[r²SCAN] ordered Ga0.5Al0.5N (P3m1, trigonal), (11-20) biaxial strain, ε = +2%: cell volume per atom = 11.2 Å³ per atom
[PBEsol] beta-Mg2Si: cell volume per atom = 21.1 Å³ per atom; vs experimental value: volume = 21.34 Å³/atom (diffraction)
[r²SCAN] TiTaGe2Si2 (F222, orthorhombic): cell volume per atom = 15.1 Å³ per atom
[PET-OMAD-S (machine-learned potential)] GaYN2 (P-4m2, tetragonal), (001) biaxial strain, ε = -2%: cell volume per atom = 14.2 Å³ per atom